r²SCAN gives trigonal ordered K0.5Li2.5Bi (space group P3m1, No. 156) a volume of 26.3 Å³/atom.
CHGNet 0.3.0 (machine-learned potential) gives tetragonal BaWO4 a volume of 17.6 Å³/atom.
PET-OMAD-S (machine-learned potential) gives alpha-Sn (space group Fd-3m) a volume of 34.8 Å³/atom. Measurements on it find a volume of 34.19 Å³/atom (diffraction).
vdW-DF3-opt2 predicts that tetragonal MgMoO4 (space group I4_1/a, No. 88) has a volume of 10.9 Å³/atom. Experimentally, MgMoO4 (C2/m) has a volume of 13.23 Å³/atom (293 K, diffraction).
r²SCAN predicts that tetragonal NiAu4Cd (space group P4/mmm, No. 123) has a volume of 16.7 Å³/atom.
HSE gives Ba2Rh2Si (space group R-3m) a volume of 30.4 Å³/atom.
DFT-LDA predicts that tetragonal Fe2AlSi (space group P4/mmm, No. 123) has a volume of 10.5 Å³/atom.
HSE predicts that NbO (space group Pm-3m) (+1% biaxial strain in the (110) plane) has a volume of 12.5 Å³/atom. In experiments on unstrained NbO (Pm-3m), the volume is 12.44 Å³/atom (diffraction).
GGA-PBEsol gives monoclinic ordered AgBTeS0.5Se0.5 (space group C2, No. 5) a volume of 19.9 Å³/atom.
GGA-PBEsol gives cubic ZrNiCuAl (space group F-43m, No. 216) ((001) biaxial strain, ε = +0.75%) a volume of 14.3 Å³/atom.
optB88-vdW predicts that LaPt4Zn (space group F-43m) has a volume of 19.0 Å³/atom.
DFT-LDA predicts that Mg2Bi2S4IBr (space group Cm) has a volume of 23.8 Å³/atom.
PET-OMat-S (machine-learned potential) predicts that tetragonal Cu6S2Se (space group I4/mmm, No. 139) has a volume of 15.1 Å³/atom.
PET-OMat-S (machine-learned potential) gives monoclinic MgCu2GeTe3Se (space group Cm, No. 8) a volume of 27.6 Å³/atom.
r²SCAN predicts that Ag3Si (space group C2/m) has a volume of 16.8 Å³/atom.
rVV10 predicts that Nb3S5Te (space group Cm) has a volume of 21.5 Å³/atom.
GGA-PBEsol gives tetragonal NbTiSi (space group I4/mmm, No. 139) a volume of 15.4 Å³/atom.
PET-OMat-S (machine-learned potential) gives hexagonal Ti4AsInN2 (space group P-6m2, No. 187) a volume of 13.8 Å³/atom.
PET-MAD-S 1.6+D3(BJ) (machine-learned potential) predicts that β-cristobalite SiO2 (space group I-42d) (+1.5% biaxial strain in the (100) plane) has a volume of 15.0 Å³/atom. Experimentally, unstrained SiO2 (P3121) has a volume of 12.56 Å³/atom (diffraction).
r²SCAN gives tetragonal LiBaAs (space group P4/nmm, No. 129) a volume of 26.3 Å³/atom.
r²SCAN predicts that tetragonal LaRuIrB2 (space group I-4m2, No. 119) has a volume of 15.8 Å³/atom.
r²SCAN gives orthorhombic Co3NiCu2Sn2 (space group Fmmm, No. 69) (remark: doubtful: it relaxed to a cell whose proportions differ from the given one's by over 8%) a volume of 13.3 Å³/atom.
r²SCAN+SOC gives rhombohedral BaRhCu2 (space group R-3m, No. 166) a volume of 21.6 Å³/atom.
HSE12 gives Sn2GeSi9 (space group P3m1) a volume of 22.4 Å³/atom.